DFT results

When ordered FeGe1.5Si0.5 in Fmm2, no. 42 is calculated with DFT (PBEsol), the volume is 13.4 Å³ per atom.
We ran LAK on L12 AgPt3 in Pm-3m, no. 221 and found that its volume is 16.6 Å³ per atom. Experimentally, AgPt3 (Pm-3m) has a volume of 14.83 Å³/atom (diffraction).
We ran HSE06@PBE on PbMgBr2I2 in Pmm2 (on the lattice of CdMgBr2I2) and found that its calculated smallest direct gap is 3.077 eV.
We ran GW (G₀W₀@PBE) on CuPt-ordered Ga0.5Al0.5As (uniaxial ε_[0001] = +3.6%, ε_⊥ = 0) and found that its calculated band gap is 1.40 eV.
When Nb3Si4As2 in C222, no. 21 is calculated with DFT (PBEsol), the formation energy is -0.55 eV per atom.
When GaInO3 in I4/mcm, no. 140 is calculated with MACE-MPA-0 (machine-learned potential), the formation energy is -1.61 eV per atom.
We ran MACE-MPA-0 (machine-learned potential) on VTi3HfN5 in Cm, no. 8 and found that its bulk modulus is 244 GPa.
We ran DFT (PBE) on Cr4Ir7Si6 in Im-3m and found that its largest spin moment on one atom is 2.980 μB.
When Pb2ZrHfO6 in Fm-3m (on the lattice of Pb2ZrTiO6) is calculated with DFT (r2SCAN), the mean distance to the nearest neighbour is 2.185 Å and the mean distance from the Hf site to its 6 nearest neighbours is 2.015 Å.
We ran DFT (PBEsol) on MnTe in Fm-3m, no. 225 and found that its volume is 23.5 Å³ per atom. As measured, MnTe (P63/mmc) has a volume of 25.25 Å³/atom (diffraction).
When La2TiBiO6 in R3 is calculated with DFT (r2SCAN), the largest spin moment on one atom is 0.113 μB.
When CdCl2 in R-3m, no. 166 (+1.5% equibiaxial strain in (0001), other strain components zero) is calculated with hybrid DFT (HSE06), the calculated band gap is 4.49 eV. Experiment gives unstrained CdCl2 (R-3m) a band gap of 6.4 eV (single crystal, near-normal-incidence reflectance).
We ran DFT (PBEsol) on In3P2As in Cc, no. 9 (remark: doubtful: the gap is so narrow that the bands may be inverted) and found that its electron effective mass is 0.02 electron masses.
When a freestanding sheet of Sn5CdO6 is calculated with DFT (PBEsol) (remark: doubtful), the electron affinity is 3.28 eV.
We ran r²SCAN+D3(BJ)-ATM on wurtzite ZnO in P6_3mc, no. 186 (remark: without LO-TO splitting) and found that its highest zone-center phonon is 550 cm⁻¹. In the lab, it shows a highest zone-centre phonon of 551.7 cm⁻¹ (single crystal, 10 K, inelastic neutron scattering).
When WTeO6 in P4/mmm is calculated with HSE06@PBE, the calculated band gap is 2.15 eV.
When a freestanding sheet of BiSnSbTe4 is calculated with SevenNet-0 (machine-learned potential), the formation energy is -0.25 eV per atom.
We ran DFT (PBEsol) on MoNb3O6 in R3, no. 146 (biaxial ε_∥ = -0.5%, (0001) plane) and found that its volume is 11.0 Å³ per atom.
When CuPt3 in Pmmm, no. 47 is calculated with DFT (PBE), the longest distance from Pt to its first shell of neighbours is 2.807 Å.
We ran HSE06@PBE on a sheet of WMoS4 and found that its calculated band gap is 2.38 eV.
When ordered Ca0.5Sr0.5SnO3 in Fm-3m, no. 225 is calculated with DFT (PBEsol), the volume is 13.2 Å³ per atom.
We ran HSE03 on Pb3Mg2Se5 in I4/mmm, no. 139 (uniaxial ε_[100] = +1.6%, ε_⊥ = 0) and found that its calculated band gap is 0.98 eV.
When ordered Ga0.75In0.25N in Cm, no. 8 is calculated with DFT (PBEsol), the hole mass (harmonic mean over directions) is 0.325 m_e.
When L12 La3In in Pm-3m is calculated with DFT (PBE), the elastic constant C44 is 21.78 GPa, the Poisson's ratio (Hill average) is 0.292, the longitudinal speed of sound in a polycrystal is 3.026 km/s, the transverse speed of sound in a polycrystal is 1.640 km/s and the elastic Debye temperature is 170.3 K.